Calculated properties

crystal, space group, case, functional, remark, result, measured
Ga3AlS6, Cm, "(010) facet, slab thickness = 5.5 Å", PBE+D3, "doubtful: the cells may differ in a second way, such as a distortion that only some of them made, so their differences needn't come from the stated change", ionization potential 5.6 eV, -
wurtzite magnesium telluride, -, "(11-20) facet, slab thickness = 20.5 Å", HSE06@PBE, -, ionization potential 6.3 eV, -
SrTiTe3, P63/mmc, -, MACE-MPA-0 (machine-learned potential), -, volume 30 Å³ per atom, -
TiTaAl4, Amm2, "(010) facet, slab thickness = 3.9 Å", DFT (PBE), -, work function 4.2 eV, -
Li3Ag, Fm-3m, "(110) facet, slab thickness = 9.1 Å", DFT (PBEsol), -, surface energy 0.6 J/m², -
Zn3Ga2GeO8, Cm, -, DFT (PBE), doubtful, hole mass (harmonic mean over directions) 1.214 m_e, -
Al2In2BP5, Cm, "(010) facet, slab thickness = 3.8 Å", DFT (r2SCAN), -, ionization potential 5.9 eV, -
rock-salt CaSe, Fm-3m, "(001) surface, 14.7 Å film", DFT (r2SCAN), -, calculated smallest direct gap 2.638 eV, bulk CaSe (Fm-3m): smallest direct gap 4.9 eV
CdHgZn2Se4, Pm, -, revTPSS, -, calculated band gap 0.4 eV, -
1T-HfS2, P-3m1, "sheet, 5 layers", PBE+D3(BJ), -, cleavage energy 0.4 J/m², -
NiCu, P4/nmm, "(110) surface, 3.5 Å film", DFT (PBEsol), -, density of states within about 0.2 eV of the Fermi level 1.392 states/eV per atom; spin polarisation near the Fermi level -65.37 %; largest spin moment on one atom 0.560 μB, -
In5GaAs6, Cm, -, TPSS, -, energy of formation -0.2 eV per atom, -